* Cs4PdNiSb4 in C2/m, (010) surface, 11.3 Å film: DFT (PBE) (remark: doubtful: it includes the strain energy of another functional's geometry) E_surf 0.20 J/m²
* chalcopyrite AgInSe2 in #122, neutral Ag-on-In antisite (AgIn), relative to the pure elements, supercell of 32 atoms: DFT (PBEsol) energy of formation 1.99 eV
* AlGa3P4 in #215: DFT (PBEsol) mean atomic volume 20.2 Å³ per atom
* InAlPSb in R3m, (11-20) surface, 6.4 Å film: PBEsol+D3(BJ) ionisation energy 5.04 eV
* ZrSi5N8 in #82, neutral Si-site vacancy (VSi) (site 1 of 2), relative to the pure elements, supercell of 28 atoms: r2SCAN meta-GGA energy of formation 8.02 eV
* cubic CuSe2: DFT (PBEsol) lattice parameter along the a axis 6.049 Å; vs experiment: a = 6.123 Å
* Li4H8O4IBr2Cl in Pm: MACE-MPA-0 (machine-learned potential) GH 10.78 GPa, Hill-averaged Young's modulus 27.97 GPa, frequency of the highest optical mode at Γ in the computed cell 3424 cm^-1, Hill-averaged Poisson ratio 0.297, longitudinal sound velocity vl (polycrystalline) 3.854 km s⁻¹, transverse elastic wave velocity in the polycrystal 2.072 km s⁻¹
* Hf3SSe3Te2 in #8: rev-vdW-DF2 (remark: doubtful: the gap is so narrow that the bands may be crossed or inverted) calculated direct gap Eg,dir 0.309 eV
* WMo2S6 in #8, two-dimensional (2D) nanosheet, 1-layer-thick film: r2SCAN+D3(BJ) ionisation energy 6.08 eV
* YInSc4N6 in Cmmm, neutral In-on-Sc antisite (site 2 of 2), 24-atom cell: PBE0 calculated maximum gap around the Fermi energy 2.368 eV, calculated energy gap between occupied and unoccupied states 2.368 eV
* dyscrasite (Ag3Sb) in #25, Zn replacing Ag (ZnAg) (site 3 of 3), Zn doping level: 8.33%: DFT (PBEsol) N(E) within ~0.4 eV of EF 0.295 states/eV per atom
* BiSbTe3 in #10, two-dimensional (2D) nanosheet, 2-layer stack: r2SCAN+D3(BJ) calculated direct gap Eg,dir 0.623 eV
* TaNbC2 in #187, (11-20)-oriented surface, 5.5 Å slab: r2SCAN meta-GGA (remark: doubtful) work function 3.86 eV
* 3R-MoS2, two-dimensional (2D) nanosheet, 3-layer stack: non-SCC DFTB+LJ (tight binding) hole conductivity effective mass (directional harmonic mean) 0.610 m_e
* B27 FeB, (001)-oriented surface, 5.9 Å slab: r2SCAN meta-GGA total magnetic moment per atom 1.09 μB/atom
* Cd2SeTe in #8: HSE06@PBE calculated band gap 0.92 eV
* WSSe in #160: DFT (PBEsol) calculated direct gap Eg,dir 1.801 eV; vs experiment: WSSe (alloy, P63/mmc): optical gap = 1.77 eV (1 layer, micro-photoluminescence peak)
* Pt3AuBi2Sn2 in P3m1: PET-MAD-S 1.6 (machine-learned potential) mean atomic volume 22.4 Å³ per atom
* TaWMo2 in Cmm2: DFT (PBE) N(E) within ~0.4 eV of EF 0.504 states/eV per atom
* VMoC2 in #166, (10-10)-oriented surface, 5.2 Å slab: DFT (PBEsol) N(E) within ~0.2 eV of EF 0.613 states/eV per atom
* trigonal Se in #154: HSE06@PBE calculated maximum gap around the Fermi energy 1.058 eV, calculated energy gap between occupied and unoccupied states 1.058 eV; vs experiment: band gap = 1.8 eV (grey (trigonal))
* In2AlN3 in #44, (010)-oriented surface, 10.2 Å slab: DFT (PBE) (remark: doubtful: it includes the strain energy of another functional's geometry) E_surf 1.50 J/m²
* chalcopyrite MgSiN2, neutral Si-site vacancy (VSi), supercell of 32 atoms: DFT (PBEsol) average nearest-neighbor outward relaxation at the defect site 0.335 Å, largest displacement of a host atom 0.343 Å
* ThCr2Si2-type BaRh2As2, (101)-oriented surface, 3.8 Å slab: DFT (PBEsol) average nearest-neighbor distance ⟨dNN⟩ 2.539 Å, film thickness t from the outermost nuclear positions 2.600 Å, minimum distance between any two atoms 2.347 Å